DFT results

crystal  space group  method  V/N [Å³/atom]  lab value
tetragonal pentatantalum trisilicide  -  vdW-DF2  17  volume = 15.44 Å³/atom (diffraction)
In2SrAs2  P63/mmc, No. 194  PBE+D3  28  -